Computed values

B2BaHIr2 (I4mm, #107) was studied in DFT-r2SCAN, where its volume per atom equals 14.7 A^3/atom.
LaLiSe4Si (Ama2, #40) was studied in r2SCAN+rVV10, where its volume per atom equals 24.9 A^3/atom.
Within DFT-r2SCAN, melilite-type Ba2Ge2O7Zn is found to have a volume per atom of 16.2 A^3/atom.
PtZn (Pm-3m, #221) was studied in DFT-PBE, where its volume per atom equals 14.6 A^3/atom. Measurements on PtZn (P4/mmm) find a volume of 14.40 Å³/atom (diffraction).
Within r2SCAN+rVV10, I2NbS2 (P-1, #2) is found to have a volume per atom of 28.8 A^3/atom.
Within DFT-r2SCAN, PbTiO4 (P-421m) is found to have a volume per atom of 12.1 A^3/atom.
Within r2SCAN+rVV10, LaRh (Pm-3m, #221) is found to have a volume per atom of 22.6 A^3/atom.
N8Ti7 (Cmmm, #65) was studied in DFT-r2SCAN, where its volume per atom equals 10.0 A^3/atom.
Bi4NiSm2 (P-4m2, #115) was studied in DFT-r2SCAN, where its volume per atom equals 27.9 A^3/atom.
1T-CCl2Sc2 (P-3m1, #164) was studied in DFT-r2SCAN, where its volume per atom equals 18.7 A^3/atom.
Within r2SCAN+rVV10, Ag4BaS3 (P-1, #2) is found to have a volume per atom of 22.7 A^3/atom.
Within DFT-r2SCAN, Co2Ga3Ni (P21/m, #11) is found to have a volume per atom of 11.8 A^3/atom.